Calculated properties

Compound	Space group	Method	Remark	Average volume per atom [Å3/atom]	measured
Ba2GeAs2	P21/c	PBEsol	-	30.4	-
AlLu2LaO6	Pmn21	r2SCAN	-	13.2	-
V2O5	P-1	PET-OMAD-S (machine-learned potential)	-	12.8	V2O5 (Pmmn): volume = 12.80 Å³/atom (292 K, diffraction)
Nb2SrO6	C2/m	MACE-MPA-0 (machine-learned potential)	-	15.3	Nb2SrO6 (P21/c): volume = 13.18 Å³/atom (diffraction)
Sc5Ru	P-1	PBEsol	-	21.2	-
Ag2V3	Fmmm	PBEsol	doubtful: it relaxed to a cell whose proportions differ from the given one's by over 8%	14.5	-
TaNbW2	P4/mmm	r2SCAN+SOC	-	16.8	-
BiInSc4N2	P-6m2	PBEsol	-	17.0	-
Sn4Cu4PtNi3Sc4	P-43m	r2SCAN	-	15.9	-
ZnCd2Se3	P31m	Stillinger-Weber (force field)	-	26.0	-
MgCa5Te4S2	C2/m	r2SCAN	-	28.6	-
RuTiScLiO6	P21	SevenNet-l3i5 (machine-learned potential)	-	10.4	-
GaNiTa	P-62m	r2SCAN+rVV10	-	13.9	-
Ag3Y3Si2Ge	P-62m	r2SCAN	-	20.3	-
GaHg2AgSe3S	Cm	PET-OMat-S (machine-learned potential)	-	27.2	-
Ga3PdSc4	P4/mmm	PBEsol	-	18.0	-
TiPtCu2	P21/m	PBEsol	-	13.4	-
Sn4Ge6S2TeSe7	Pm	optB86b-vdW	-	24.7	-
SnPb3S4	P21/m	HSE06	-	26.7	-
TaSc2BC	C2	HSE06	-	15.4	-
Cu3Ge	I4/mmm	PET-MAD-S 1.6 (machine-learned potential)	-	12.4	-
In2GaAl2BAs6	Cm	HSE06	-	22.8	-
BiMgBaH	P3m1	PBEsol	-	25.6	-
Cu2SiSe3	Imm2	PET-MAD-S 1.6 (machine-learned potential)	-	20.7	-
Mg3SeS2	Pm	MS1	-	24.0	-
Ta3HfC2	C2/m	PET-OMAD-S (machine-learned potential)	-	14.1	-
Sr4PbO6	R-3c	r2SCAN	-	16.1	-
NaCsPH	P3m1	MACE-MPA-0 (machine-learned potential)	-	27.6	-
Ti6ZnAs2	P-62m	MACE-MPA-0 (machine-learned potential)	-	16.2	-
SnIn2TeO8	Cmmm	HSE06	-	12.3	-
Sn2ZrTeSSe4	Cm	r2SCAN+D3(BJ)	-	26.9	-
La3GaC	C2/m	PBEsol	-	25.0	-